Calculated properties

We ran r2SCAN+rVV10 on ε-GaSe and found that its formation energy is -0.7 eV atom⁻¹. As measured, it has a formation enthalpy of -159 kJ/mol, or -0.824 eV/atom (298 K). We ran hybrid DFT (HSE06) on beta-K2SO4-type Tl<sub>2</sub>SeO<sub>4</sub> and found that its formation energy is -0.8 eV atom⁻¹. In the lab, Tl2SeO4 (Pnma) shows a formation enthalpy of -151 kcal/mol (298 K). When Ac2MnPtO6 [Fm-3m] is calculated with r2SCAN+U, the density is 10.04 g/cm^3 and the decomposition energy (negative if stable) is 64 meV/atom. When Ti<sub>6</sub>Bi<sub>2</sub>N [#164] is calculated with DFT (r2SCAN) (remark: the magnetic order is undecided), the magnetic moment is 0.0 μ_B/atom. We ran BEEF-vdW on Yb<sub>2</sub>ZrS<sub>4</sub> [#139] and found that its density is 5.78 g/cm^3 and its DOS at E<sub>F</sub> is 0.23 per eV per atom. We ran the RPA on formation and cohesion (on r2SCAN's orbitals) on NaVN<sub>2</sub> [#129] and found that its formation energy E<sub>f</sub> at the RPA level is -0.71 eV atom⁻¹. We ran r2SCAN+rVV10 on MgPdIn [Pm] and found that its magnetic moment is 0.0 μ_B/atom. We ran DFT (r2SCAN) on Gd<sub>3</sub>NiSi<sub>2</sub> [#62] and found that its mean atomic volume is 22 A^3/atom. In the lab, it shows a volume of 22.32 Å³/atom (diffraction). When RbGaSe<sub>2</sub> [#122] is calculated with r2SCAN+rVV10, the magnetic moment is 0.0 μ_B/atom. We ran r2SCAN+rVV10 on MnCrF<sub>4</sub> [#140] and found that its magnetic moment is 0.2 μ_B/atom. We ran DFT (PBEsol) on Li<sub>2</sub>TiSiO<sub>5</sub> [#2] and found that its formation energy is -2.7 eV atom⁻¹. When NaCuS [#129] is calculated with hybrid DFT (HSE06), the calculated band gap is 1.6 eV.